| Compound | Space group | Case | Functional | Remark | Result | experiment |
|---|---|---|---|---|---|---|
| triclinic B4BaHf2O12Pb | P-1 | - | HSE06 | - | computed band gap 5.82 eV | - |
| rhombohedral MoNb3O12PbRb (10-11) surface | R3m | - | r²SCAN | may be polar | surface energy 0.70 J/m² | - |
| monoclinic Cu3K2O12Se4 | C2/m | - | r2SCAN+U | - | shear modulus 27 GPa; Young's modulus 70 GPa | - |
| orthorhombic B2CoMn | Pmn21 | - | r2SCAN, at 300 K with vibrations | - | volume at 300 K with vibrations by r2SCAN 8.12 Å³ per atom | - |
| tetragonal Bi2CaMg2Sn2Y | P4mm | - | r²SCAN | - | density 6.21 g/cm³; energy above competing phases 135 meV/atom; cohesive energy 3.13 eV/atom; states at Fermi level 0.23 per eV per atom | - |
| tetragonal BiO4ThY2 | P4/mmm | - | r²SCAN | - | bulk modulus 96 GPa | - |
| rhombohedral CdI6Sn (10-14) surface | R3 | - | r2SCAN+rVV10 | may be polar | surface energy 0.22 J/m² | - |
| Ca3Bi2Te6 | R-3m | - | Boltzmann equation in r2SCAN+rVV10 | - | share of the lattice thermal conductivity that is tunnelling between modes at 300 K by the Boltzmann equation in r2SCAN 8.63 %; mean width of the phonons, as a share of their frequency, at 300 K by the Boltzmann equation in r2SCAN 1.48 %; mean lattice thermal conductivity at 300 K by the Boltzmann equation in r2SCAN 1.95 W/(m K) | - |
| orthorhombic C3Ca2MgO9 (001) surface | P212121 | - | r²SCAN | - | surface energy 0.37 J/m² | - |
| monoclinic tungsten trioxide (WO3) | Cc | - | r2SCAN+U | - | density 5.70 g/cm³; energy above competing phases 25 meV/atom | WO3 (P21/c): density = 7.13 g/cm³ |
| orthorhombic Al2GaSi3Tc3 (001) surface | Pmmn | - | r²SCAN | - | work function 3.40 eV | - |
| orthorhombic Ag2B4O7 | Fdd2 | temperature: 300 | r²SCAN | - | lattice thermal conductivity in its best direction at 300 K by the Boltzmann equation in r2SCAN 1.19 W/(m K); mean lattice thermal conductivity with one isotope of each element at 300 K by the Boltzmann equation in r2SCAN 0.97 W/(m K); share of the heat-carrying phonons' scattering that is by four-phonon collisions at 300 K by the Boltzmann equation in r2SCAN 13.1 %; free path beyond which half of the heat is carried at 300 K by the Boltzmann equation in r2SCAN 0.8 nm; lattice thermal conductivity along a at 300 K by the Boltzmann equation in r2SCAN 1.04 W/(m K); lattice thermal conductivity along b at 300 K by the Boltzmann equation in r2SCAN 1.19 W/(m K) | - |
| monoclinic indium antimonate (InSbO4) | P21/c | temperature: 300, bands: hse06, carriers: electrons, doping: 19 | AMSET (r2SCAN's bands fitted to HSE06's, with spin-orbit coupling) | - | mobility of electrons at 300 K by AMSET 200 cm²/(V s); mobility of electrons at 300 K by AMSET along the second-best axis 184 cm²/(V s); share of polar phonons in the pure crystal's scattering of electrons at 300 K 97 %; rate at which polar phonons scatter electrons in the pure crystal at 300 K 33.7 per ps; mobility with 10¹⁹ electrons per cm³ at 300 K by AMSET 160 cm²/(V s); conductivity with 10¹⁹ electrons per cm³ at 300 K by AMSET 257 S/cm | - |
| hexagonal In2NNb2 | P63/mmc | - | r²SCAN | - | bulk modulus 127 GPa | - |
| rhombohedral AsIn3O8RuSi2Sn3 | R3 | - | r2SCANh | - | formation energy -1.61 eV per atom | - |
| GaAl2N3 | I-4m2 | temperature: 300 | r²SCAN | - | lattice thermal conductivity in its best direction at 300 K by the Boltzmann equation in r2SCAN 150.99 W/(m K); mean lattice thermal conductivity with one isotope of each element at 300 K by the Boltzmann equation in r2SCAN 134.27 W/(m K); share of the heat-carrying phonons' scattering that is by four-phonon collisions at 300 K by the Boltzmann equation in r2SCAN 1.9 %; free path beyond which half of the heat is carried at 300 K by the Boltzmann equation in r2SCAN 244.1 nm; lattice thermal conductivity along a at 300 K by the Boltzmann equation in r2SCAN 150.99 W/(m K); lattice thermal conductivity along b at 300 K by the Boltzmann equation in r2SCAN 150.99 W/(m K) | - |
| Zn4Si10O23F2 | P21212 | - | r²SCAN | - | magnetic moment 0.00 μB per atom | - |
| monoclinic Ni7O10 | P2/m | temperature: 300 | Boltzmann equation in r2SCAN+U | without scattering by spins | mean lattice thermal conductivity at 300 K by the Boltzmann equation in r2SCAN+U 17.49 W/(m K); lattice thermal conductivity in r2SCAN+U at 300 K in the worst direction 8.21 W/(m K); ratio of the lattice thermal conductivity in r2SCAN+U at 300 K in the best direction to that in the worst 3.9 | - |
| sulvanite Cu3S4V (111) surface | - | - | r2SCAN+rVV10 | may be polar | surface energy 0.83 J/m² | - |
| L12-ordered CoPt3 | - | - | r²SCAN | - | volume 14.5 Å³ per atom | volume = 14.06 Å³/atom (diffraction) |
| tetragonal BaNa2O (112) surface | I4/mmm | - | r²SCAN | - | work function 2.11 eV | - |
| orthorhombic AsNdSe | Amm2 | - | r2SCAN+rVV10 | 4f moments left out | magnetic moment 0.00 μB per atom | - |
| Ta5Se8 | P63/mmc | - | r2SCAN+rVV10 | - | magnetic moment 0.10 μB per atom | - |
| tetragonal KLaPb4Se6 | I41/amd | temperature: 600, bands: hse06, carriers: holes, doping: 19 | r2SCAN's bands fitted to HSE06's (with spin-orbit coupling) | - | band gap of the bands used, in HSE06 with spin-orbit coupling 0.92 eV | - |